First-principles data

1. calcium nitride (Ca3N2) (C2/m): PET-MAD-S 1.6 (machine-learned potential) average volume per atom 17.1 Å^3/atom
2. cesium tetrachlorozincate (Cs2ZnCl4) (I4/mmm): HSE06 average volume per atom 31.9 Å^3/atom
3. PtBa (P63/mmc): LDA average volume per atom 28.4 Å^3/atom [observed: volume = 30.01 Å³/atom (293 K, diffraction)]
4. MgHf2Au3 (P4/mmm): r2SCAN average volume per atom 18.7 Å^3/atom
5. RuPSe (P2_1/c), +1.5% biaxial strain in the (001) plane: PBEsol average volume per atom 16.4 Å^3/atom
6. Cu10InSn (C2/m): PBEsol (remark: doubtful: it relaxed to a cell whose proportions differ from the given one's by over 8%) average volume per atom 12.9 Å^3/atom
7. Rb2VI3F (Immm): PET-OMat-S (machine-learned potential) average volume per atom 35.7 Å^3/atom
8. zircon-type lutetium arsenate, at 6 GPa: r2SCAN+SOC average volume per atom 12.1 Å^3/atom [observed: LuAsO4 (I41/amd) at ambient pressure: volume = 12.53 Å³/atom (diffraction)]
9. Sc3SnTe2 (Immm): r2SCAN average volume per atom 25.6 Å^3/atom
10. Zn4SSe2Te (I-42m): AM05+U average volume per atom 22.2 Å^3/atom
11. tantalum pentoxide (Ta2O5) (Pmmn), -3% biaxial strain in the (001) plane: TM average volume per atom 13.5 Å^3/atom [observed: unstrained Ta2O5 (Pmmm): volume = 12.73 Å³/atom (diffraction)]
12. Li2GeMoN4 (I-4), -1% biaxial strain in the (001) plane: PET-OMAD-S (machine-learned potential) average volume per atom 11.6 Å^3/atom
13. TiAlO3 (R-3): r2SCAN+rVV10 average volume per atom 9.5 Å^3/atom
14. Cs2LiInI4 (P2/m): r2SCAN average volume per atom 46.2 Å^3/atom
15. Zr4CO3 (P2/m): r2SCAN+SOC average volume per atom 12.3 Å^3/atom
16. Ag3BiTe4 (I-42m): TM average volume per atom 32.9 Å^3/atom
17. Be3HgTe4 (P-43m), -3% biaxial strain in the (110) plane: r2SCAN average volume per atom 24.6 Å^3/atom
18. MgCd3S3Te (Pmn2_1): r2SCAN (remark: doubtful: two programs disagree under PBEsol) average volume per atom 26.9 Å^3/atom
19. Mg4Te3O (P-43m): r2SCAN average volume per atom 26.3 Å^3/atom
20. ScInSb2S6 (R3m), +1.5% biaxial strain in the (0001) plane: rVV10 average volume per atom 24.2 Å^3/atom
21. LiAg2SbS4 (I-4), -0.5% uniaxial strain along [110]: PBEsol average volume per atom 22.5 Å^3/atom
22. Ga3NP2 (Imm2), +1.6% biaxial strain in the (001) plane: r2SCAN average volume per atom 17.2 Å^3/atom
23. Cd4S3Se (Amm2): Stillinger-Weber (force field) average volume per atom 25.5 Å^3/atom
24. RbScGeBr6 (P312): PBEsol average volume per atom 35.7 Å^3/atom
25. Sn3Ge5 (R3m): GFN1-xTB (tight binding) average volume per atom 27.6 Å^3/atom
26. LaYMn2Co2P4 (C222): PBEsol average volume per atom 14.4 Å^3/atom
27. Ge2N2O (Imm2), +0.8% biaxial strain in the (001) plane: MACE-MPA-0+D3(BJ) (machine-learned potential) average volume per atom 13.8 Å^3/atom [observed: unstrained Ge2N2O (Cmc21): volume = 13.68 Å³/atom (diffraction)]
28. V4WRu (P4/mmm): r2SCAN average volume per atom 13.6 Å^3/atom
29. TiPd7 (I4/mmm), -1.2% biaxial strain in the (100) plane: PBEsol average volume per atom 14.4 Å^3/atom
30. LiLuPdSn (F-43m): r2SCAN average volume per atom 18.1 Å^3/atom
31. AgCuAl2O4 (P-6m2), -1.2% biaxial strain in the (0001) plane: MACE-MPA-0 (machine-learned potential) average volume per atom 10.7 Å^3/atom
32. ZrIrAgIn (F-43m): SCAN average volume per atom 17.8 Å^3/atom